Crystal	Space group	System	Functional	Remark	V/N [Å^3/atom]	measured
W4Ti	R-3m, rhombohedral	-	r²SCAN+SOC	-	16	-
CrRh2Sn	I4/mmm	+1% uniaxial strain along [110]	r2SCAN meta-GGA	-	15	-
Cu2TeBr6	R-3, rhombohedral	uniaxially strained by -1.2% along [1-100]	optPBE-vdW	-	30	-
Au2SnCuIn2	P-4m2	-	HSE06 hybrid DFT	-	22	-
ZnTi3	Pm-3n, cubic	-	HISS	-	16	-
V2WC2	R-3m, rhombohedral	-	HSE06 hybrid DFT	-	11	-
zinc-blende CdSe	F-43m	-1% biaxial strain in the (110) plane	HSE06 hybrid DFT	-	29	unstrained CdSe (P63mc): volume 28.05 Å³/atom (diffraction)
1T-TaSe2	-	-	BEEF-vdW	-	24	TaSe2 (P63/mmc): volume 21.75 Å³/atom (diffraction)
Ra2SO	Imm2	-	HISS	-	30	-
In2Rh	Cmc2_1, orthorhombic	uniaxially strained by -3% along [001]	HSE06 hybrid DFT	-	22	-
CuAgS	P6_3/mmc, hexagonal	-	DFT-LDA	-	15	CuAgS (Pmc21): volume 17.58 Å³/atom (13 K, diffraction)
Ge2Sn3	R3m, rhombohedral	-	HSE06 hybrid DFT	-	30	-
PSF3	Pmn2_1, orthorhombic	-	HSE06+D3	doubtful: two programs disagree under rVV10	20	-
Cd2AgSc	Fm-3m, cubic	-	HSE06 hybrid DFT	-	20	-
2H-SiGe	-	-	r2SCAN meta-GGA	-	21	-
MgCaSrSe3	C2/c, monoclinic	-	DFT (PBEsol)	-	25	-
Ba3SrTa2O9	P-3m1	-	HISS	-	15	Ba3SrTa2O9 (P63/mmc): volume 16.34 Å³/atom (diffraction)
K2ZnSe2	Immm	-	SevenNet-l3i5 (machine-learned potential)	-	29	-
Zn2HgCd3Te6	P3m1, trigonal	at 1.5 gigapascals	PET-OMat-S (machine-learned potential)	-	33	-
CdZn3S4	R3m	at 3 GPa	PET-MAD-S 1.6 (machine-learned potential)	-	20	-
Cs2MgPbS4	I-42m	-	DFT (PBEsol)	-	29	-
SnIn2ZnN4	I-4, tetragonal	-	DFT (PBEsol)	-	14	-
SnInNiPd	F-43m, cubic	-	SevenNet-0 (machine-learned potential)	-	17	-
Sn4Co	Ccce, orthorhombic	-	r2SCAN meta-GGA	-	22	-
TaO	P4/nmm	-	AM05	-	11	TaO (Fm-3m): volume 10.50 Å³/atom (diffraction)
Rb2NaAsCl6	Fm-3m	-	HSE06 hybrid DFT	-	29	-
Mg5TiGa2	C222	-	HSE06 hybrid DFT	-	20	-
Hf4PtPd	P4/mmm	+1.2% uniaxial strain along [001]	r²SCAN+SOC	-	19	-
KRbCsSb	F-43m, cubic	-	r²SCAN+D3(BJ)	-	41	-
In4Au2Pd	R-3m, rhombohedral	-	r²SCAN+rVV10	-	22	-
anatase TiO2	I41/amd	-	GFN1-xTB (tight binding)	-	10	volume 11.36 Å³/atom (diffraction)
TiTa3Nb2C3	P3m1	-	DFT-LDA	-	13	-